## SeMoO6 in P4/mmm, at 2.5 GPa
GGA-PBEsol results
V/N: 12.7 A^3/atom

## TaNbO5 in Pm, -0.75% biaxial strain parallel to (001)
GGA-PBEsol results
V/N: 13.6 A^3/atom

## cubic titanium dioxide in Fm-3m
GGA-PBEsol results
V/N: 9.1 A^3/atom
observed: TiO2 (P42/mnm): volume = 10.41 Å³/atom (diffraction)

## Sn3SiO8 in R-3, +3% biaxial strain in the (10-10) plane
rigid-ion Morse (force field) results
V/N: 10.7 A^3/atom

## α-Si3N4 in P31c
SevenNet-0 (machine-learned potential) results
V/N: 10.7 A^3/atom
observed: volume = 10.49 Å³/atom (diffraction)

## Ba3HfTi2O9 in Pmm2, -0.8% uniaxial strain parallel to [010]
GGA-PBE results
V/N: 13.8 A^3/atom

## α-MoSi2 in I4/mmm
GGA-PBEsol results
V/N: 13.3 A^3/atom
observed: volume = 13.42 Å³/atom (diffraction)

## γ-HAlO2 in Cmc2_1
LDA results
V/N: 7.5 A^3/atom
observed: volume = 8.16 Å³/atom (diffraction)

## Sn3SiGe5C9 in P31m, -2% biaxial strain parallel to (0001)
SevenNet-0 (machine-learned potential) results
V/N: 13.1 A^3/atom

## ordered Ga0.25Sc0.75N in P-43m
GGA-PBEsol results
V/N: 13.5 A^3/atom

## Pb2CaMoO6 in Fm-3m
LDA results
V/N: 13.7 A^3/atom

## gray antimony (Sb)
PET-OMat-S (machine-learned potential) results
V/N: 32.0 A^3/atom
observed: volume = 30.14 Å³/atom (diffraction)

## InGa5P5As in P3m1, +1% uniaxial strain parallel to [0001]
PET-MAD-S 1.6+D3(BJ) (machine-learned potential) results
V/N: 21.4 A^3/atom

## WMoO5 in I4mm, at 5 GPa
optB88-vdW results
V/N: 17.3 A^3/atom

## Ta3SbO10 in P4mm
GGA-PBEsol results
V/N: 18.7 A^3/atom

## TiCo in Pm-3m, +1.5% biaxial strain parallel to (001)
GGA-PBEsol results
V/N: 12.8 A^3/atom

## PdNi3Ge2Si2 in Pm, +0.8% biaxial strain parallel to (100)
PBE+rVV10L results
V/N: 13.7 A^3/atom

## ordered Sn0.125Si0.875 in Cm, +3% uniaxial strain parallel to [100]
PET-OMAD-S (machine-learned potential) results
V/N: 21.9 A^3/atom

## TiSi (titanium monosilicide) in Cmmm, +1.5% uniaxial strain parallel to [001]
LDA results
V/N: 13.8 A^3/atom

## MgSn3O4 in Amm2
rev-vdW-DF2 results
V/N: 17.8 A^3/atom

## Na4RuPtSb4 in C2/m
r²SCAN results
V/N: 25.3 A^3/atom

## MnP-type nickel monosilicide in Pnma, +0.8% biaxial strain parallel to (001)
CHGNet 0.3.0 (machine-learned potential) results
V/N: 12.2 A^3/atom
observed: unstrained NiSi (Pnma): volume = 12.10 Å³/atom (diffraction)

## Ba2ZrSnO6 in Fm-3m
MACE-MPA-0 (machine-learned potential) results
V/N: 15.0 A^3/atom

## CdIn2HfO6 in P-6m2
r²SCAN+D3(BJ) results
V/N: 13.7 A^3/atom